Crystal; Symmetry; Case; Theory; Average volume per atom [Å³/atom]; observed
barium silver arsenide (BaAgAs); P6_3/mmc; -; GGA-PBE; 28.3; volume 27.32 Å³/atom (diffraction)
fluorite-type cobalt disilicide; -; -; PW91; 12.9; volume 12.87 Å³/atom (diffraction)
lutetium indium gallium selenide (Lu2InGaSe6); P-6m2; at 6 gigapascals; GGA-PBEsol; 24.3; -
aluminum tantalate; P2/c; at 3 gigapascals; SevenNet-0+D3(BJ) (machine-learned potential); 10.0; AlTaO4 (C2/m) at ambient pressure: volume 11.73 Å³/atom (diffraction)
strontium nickel germanide (SrNi3Ge2); P6_3/mmc; -; GGA-PBE; 16.9; -
gamma-tungsten(VI) oxide; -; -; GGA-PBE; 14.4; volume 13.24 Å³/atom (diffraction)
body-centered cubic tungsten; -; -; GFN1-xTB (tight binding); 17.1; volume 15.85 Å³/atom (diffraction)
RbCaV3O9; P-6c2; -; PBE+U; 19.0; -
indium gallium aluminum oxide (In2GaAlO6); Cm; -; optB88-vdW; 12.2; -
ruthenium nickel silicide (RuNi3Si8); Cmmm; -; GFN1-xTB (tight binding); 15.2; -
scandium gallium nitride (ScGaN2); P-3m1; -; GGA-PBEsol; 10.3; -
La-Y compound LaY2; P-6m2; -1.2% [11-20] uniaxial strain; GGA-PBE; 34.1; -
silicon-III; -; -; SCC-DFTB (tight binding); 18.5; volume 18.26 Å³/atom (diffraction)
sodium barium bismuth oxide (NaBa3BiO6); R-3c; -1% [1-100] uniaxial strain; LDA; 16.6; -
tungsten niobium chromium nitride (WNbCrN3); Imm2; -; SevenNet-0 (machine-learned potential); 10.3; -
Ni-Cu-Al compound NiCuAl2; P4/mmm; +2% (001) biaxial strain; MACE-MPA-0 (machine-learned potential); 12.6; -
CdCu3SnSiO8; R3m; -; MACE-MPA-0 (machine-learned potential); 11.7; -
Co-Pt-Ni compound CoPtNi; Imm2; +1% (001) biaxial strain; GGA-PBE; 12.8; -
Mg3NCl3; Pm-3m; -; GGA-PBEsol; 16.5; -
Sn2Si3; Cm; -; GFN1-xTB (tight binding); 25.8; -
Mn2SbBi; P-6m2; -; PET-OMat-S (machine-learned potential); 22.0; -
lead tin selenide (Pb4SnSe5); I4/mmm; -; GGA-PBE; 29.9; -
α-sodium molybdate; -; -1.5% (111) biaxial strain; GGA-PBE; 13.7; unstrained Na2MoO4 (Fd-3m): volume 13.50 Å³/atom (298 K, diffraction)
nickel copper gallium antimonide (Ni2Cu9Ga2Sb); Amm2; -; GGA-PBE; 12.9; -